Calculated properties

We ran GGA-PBEsol on tetragonal Ta-Rh-Cu compound TaRhCu2 [No. 119] (remark: without LO-TO splitting) and found that its highest Γ-point phonon frequency is 228 cm-1.

We ran r²SCAN on monoclinic AuClCs4I2 [No. 10] (remark: without LO-TO splitting) and found that its highest Γ-point phonon frequency is 95 cm-1.

We ran r2SCAN+D3(BJ) on trigonal Ag2Ga2S3Te [No. 156] (on the lattice of In2Ga2S3Te) (remark: without LO-TO splitting) and found that its highest Γ-point phonon frequency is 341 cm-1.

We ran PET-OMAD-S (machine-learned potential) on monoclinic C6GeSi3 [No. 8] (at 10 GPa) (remark: without LO-TO splitting) and found that its highest Γ-point phonon frequency is 1080 cm-1.

We ran r²SCAN on TaN [P-62m] (-1.6% biaxial strain in the (0001) plane) (remark: without LO-TO splitting) and found that its highest Γ-point phonon frequency is 736 cm-1.

When rhombohedral AlHKSb [No. 160] (+1% biaxial strain in the (0001) plane) is calculated with r²SCAN (remark: without LO-TO splitting), the highest Γ-point phonon frequency is 1608 cm-1.

When rhombohedral S2W (-2.4% uniaxial strain along [1-100], other dimensions held) is calculated with r2SCAN+D3(BJ) (remark: without LO-TO splitting), the highest Γ-point phonon frequency is 445 cm-1. When unstrained S2W (P63/mmc) is measured, the highest zone-centre phonon is 438.3 cm⁻¹ (powder, 300 K, infrared reflectance).

We ran GGA-PBEsol on WCu2Al [P4/mmm] (remark: without LO-TO splitting) and found that its highest Γ-point phonon frequency is 304 cm-1.

We ran GGA-PBEsol on rhombohedral In3Ga2As5 (indium gallium arsenide) [No. 160] (+3% biaxial strain in the (0001) plane, other dimensions held) (remark: without LO-TO splitting) and found that its highest Γ-point phonon frequency is 238 cm-1. As measured, unstrained In0.6Ga0.4As (alloy, F-43m) has a highest zone-centre phonon of 255 cm⁻¹ (far-infrared reflectivity).

We ran GGA-PBEsol on trigonal BaFeO6S [No. 149] (remark: without LO-TO splitting) and found that its highest Γ-point phonon frequency is 768 cm-1.

When trigonal GeIKO6 [No. 149] is calculated with HSE (remark: without LO-TO splitting), the highest Γ-point phonon frequency is 739 cm-1.

When tetragonal Li5PS [No. 123] is calculated with PET-OMat-S (machine-learned potential) (remark: without LO-TO splitting), the highest Γ-point phonon frequency is 477 cm-1.